| Compound | Space group | Theory | Shear modulus [GPa] | Young's modulus (Y) [GPa] | Poisson's ratio | Density [g/cc] | Bulk modulus of elasticity [GPa] | Elastic anisotropy index Aᵁ | measured |
|---|---|---|---|---|---|---|---|---|---|
| orthorhombic Gd2TiO5 | - | r²SCAN | 63.2 | 164 | 0.30 | 6.85 | 133 | 0.23 | - |
| PdC10N2H10I2 | C2/m | r2SCAN+rVV10 | 4.0 | 10.5 | 0.33 | 2.71 | 8.7 | 12 | - |
| CaFe2O4-type SrY2O4 | - | r²SCAN | 68.5 | 173 | 0.26 | 5.35 | 118 | 0.19 | shear modulus 64 GPa (polycrystal, 99% dense, ultrasonic pulse-echo), Young's modulus 162 GPa (polycrystal, 99% dense, ultrasonic pulse-echo), density 5.28 g/cm³ (ceramic, 298 K, bulk density of sintered sample, 98.8% dense) |
| InBi3 | C222 | r2SCAN+rVV10 | 8.1 | 23.1 | 0.42 | 9.87 | 50.4 | 9.7 | - |
| Nb2Cu | P4/nmm | r²SCAN | 39.4 | 110 | 0.40 | 8.58 | 175 | 0.87 | - |
| YTaRu2 | Fm-3m | r²SCAN | 76.7 | 203 | 0.32 | 11.4 | 190 | 0.94 | - |
| Fe2NbS3 | P21/m | r2SCAN+rVV10 | 22.1 | 54.9 | 0.24 | 4.54 | 28.1 | 6.9 | - |
| Sc4RhAgGa2 | R-3m | r²SCAN | 35.5 | 95.3 | 0.34 | 5.94 | 100 | 1.9 | - |
| La4Si4I3 | C2/m | r2SCAN+rVV10 | 25.1 | 64.0 | 0.27 | 5.36 | 47.1 | 0.37 | - |
| TiVAu | P4/nmm | r²SCAN | 52.2 | 138 | 0.33 | 10.1 | 129 | 0.78 | - |
| EuZn13 | Fm-3c | r²SCAN | 57.7 | 142 | 0.23 | 7.62 | 87.6 | 0.15 | - |
| ZrPtGa2 | Cmcm | r²SCAN | 66.8 | 175 | 0.31 | 10.5 | 154 | 0.45 | - |